Computed values

* BaSrTi2S6 [P-6m2]: DFT-PBEsol (remark: doubtful) density of states within about 0.2 eV of the Fermi energy 0.211 states/eV per atom
* VRuNb2O8 [Immm], +2% biaxial strain in the (001) plane: MACE-MPA-0 (machine-learned potential) average volume per atom 12 Å^3/atom
* LaSb5O12 [R-3m], +0.5% biaxial strain in the (0001) plane: DFT-PBEsol out-of-plane strain ε⊥ for the (0001) orientation -0.330 %
* FeIr2NbO8 [Imm2]: MACE-MPA-0 (machine-learned potential) lowest ω_opt(Γ) (< 0 if imaginary) 64.24 cm⁻¹
* BiSbTe3 [Pmc21], +0.8% biaxial strain in the (001) plane: PET-OMAD-S+D3(BJ) (machine-learned potential) average volume per atom 30 Å^3/atom
* HfSiC2 [R3m], +1% uniaxial strain along [1-100]: HSE06@PBE calculated smallest direct gap 2.123 eV
* SnGe2Se3 [C2/m]: DFT-PBE shortest bond length from Ge to its first coordination sphere 2.778 Å, longest Ge bond length in the first coordination shell 2.968 Å
* Fe5Ni [R-3m], +1.6% equibiaxial strain in (11-20), other strain components zero: MACE-MPA-0 (machine-learned potential) total energy per atom referenced to zero strain 3.538 meV per atom, average in-plane stress (tensile positive) 2.579 GPa
* BaSrTiHfO6 [I-4], ε_biax = +2% in the (110) plane: hybrid DFT (HSE06) calculated Eg 4.0 eV
* Ru2Co2Cu3Al7 [P4mm], ε_biax = +2.4% in the (001) plane: DFT-PBE density of states within about 0.4 eV of the Fermi energy 0.440 states/eV per atom, spin polarization around the Fermi energy 0.07 %, largest on-site spin moment 0.406 μ_B, total energy per atom referenced to zero strain 7.219 meV per atom, average in-plane stress (tensile positive) 3.627 GPa
* InGa2AlSe6 [R3], ε_biax = +2.4% in the (0001) plane: DFT-PBEsol (remark: doubtful) density of states within about 0.2 eV of the Fermi energy 0.018 states/eV per atom
* BeY3PS4 [P-43m], -3% biaxial strain in the (001) plane: DFT-PBE calculated Eg 1.4 eV
* YScAlInN4 [Cm], +2.4% [001] uniaxial strain: DFT-PBE average volume per atom 12 Å^3/atom
* wurtzite aluminium nitride, +1% [11-20] uniaxial strain: DFT (LDA) average volume per atom 10 Å^3/atom [experiment: unstrained AlN (P63mc): volume 10.43 Å³/atom (diffraction)]
* ScMnCo [Amm2], ε_biax = -2% in the (100) plane: MACE-MPA-0 (machine-learned potential) average volume per atom 14 Å^3/atom
* manganous oxide [I-4m2]: DFT-PBE (remark: doubtful) density of states within about 0.4 eV of the Fermi energy 0.058 states/eV per atom